{"formula": "EuZnH4", "sg": "I41/a", "xc": "HSE", "HSE06 band gap [eV]": 1.82}
{"formula": "CsCu2F6", "sg": "I4_1/amd", "xc": "HSE", "HSE06 band gap [eV]": 0.00}
{"formula": "alpha-molybdenum(V) chloride", "xc": "HSE", "HSE06 band gap [eV]": 1.36}
{"formula": "MnTi3O6", "sg": "P1", "xc": "HSE", "HSE06 band gap [eV]": 1.44}
{"formula": "CdNiCrO4", "sg": "Imma", "xc": "HSE", "HSE06 band gap [eV]": 0.36}
{"formula": "Ca2CrRuO6", "sg": "P2_1/c", "xc": "HSE", "HSE06 band gap [eV]": 1.86}
{"formula": "Li2WTcO6", "sg": "R3", "xc": "HSE", "HSE06 band gap [eV]": 2.44}
{"formula": "Ba6Ni2O9", "sg": "I4/m", "xc": "HSE", "HSE06 band gap [eV]": 3.12}
{"formula": "Fe5TiS8", "sg": "R-3m", "xc": "HSE", "HSE06 band gap [eV]": 0.42}
{"formula": "Rb3As2Cl9", "sg": "P-3m1", "xc": "HSE", "HSE06 band gap [eV]": 3.06}
{"formula": "nickel tungsten oxide", "sg": "P2/c", "xc": "HSE", "HSE06 band gap [eV]": 3.82, "experimental value": "optical gap 3.0 eV (from a Tauc plot that assumes an indirect gap, at room temperature, by optical absorption, on a platelet of compacted powder)"}
{"formula": "CaMnO2", "sg": "R-3m", "xc": "HSE", "HSE06 band gap [eV]": 3.91}
{"formula": "Na3V5O12", "sg": "C2/c", "xc": "HSE", "HSE06 band gap [eV]": 2.10}
{"formula": "K2MnI6", "sg": "P2_1/c", "xc": "HSE", "HSE06 band gap [eV]": 0.15}
{"formula": "wurtzite manganous oxide", "sg": "P6_3mc", "xc": "HSE", "HSE06 band gap [eV]": 1.96, "experimental value": "MnO (Fm-3m): band gap 3.6 eV"}
{"formula": "CsFeSnS3", "sg": "Fmm2", "xc": "HSE", "HSE06 band gap [eV]": 1.08}